Computed values

Crystal	Symmetry	Case	Functional	Remark	Result	measured
cubic W3Ni	Pm-3m	(111) surface plane, 8.9 Å thick film	GGA-PBE	doubtful: it includes the strain energy of another functional's geometry	surface energy σ 2.8 J/m2	-
trigonal Pt3NiAl6	P3m1	(11-20) surface plane, 4.2 Å thick film	GGA-PBEsol	-	density of states N(E) averaged over approximately E_F ± 0.2 eV 0.583 states/eV per atom	-
hexagonal ordered AlSe0.5S0.5	P-6m2	neutral Se monovacancy, 32-atom cell, chemical potentials of the pure elements	PBE+D3(BJ)	-	formation enthalpy 3.1 eV	-
CoNiSi2	Pmc21	(010) surface, 23.0 Å film	GGA-PBEsol	-	workfunction 4.3 eV	-
hexagonal diamond Si	P6_3/mmc	neutral H in an interstitial position, 36-atom supercell	mBJ	-	theoretical widest gap in the density of states around E_F 0.666 eV; theoretical occupied-unoccupied gap 0.000 eV	undoped Si (4-layer polytype, P63/mmc): band gap 1.2 eV (optical transmission)
tetragonal SiC	I-4m2	neutral C on the Si site, biaxial ε_∥ = +1% on (001), 32 atoms/cell	HSE06 hybrid DFT	-	theoretical widest gap in the density of states around E_F 2.092 eV; theoretical occupied-unoccupied gap 2.092 eV	undoped SiC (8H, P63mc): band gap 2.86 eV (indirect, exciton gap)
orthorhombic ordered In0.5Ga0.5P	Pmn2_1	with -2.25% equibiaxial strain applied parallel to (001)	r2SCAN meta-GGA	-	theoretical widest gap in the density of states around E_F 1.338 eV; theoretical occupied-unoccupied gap 1.338 eV	unstrained In0.5Ga0.5P (alloy, F-43m): band gap 1.85 eV (direct)
InGaSeTe	R3m	-	PBE+D3(BJ)	-	mean atomic volume 30 Å³/atom	-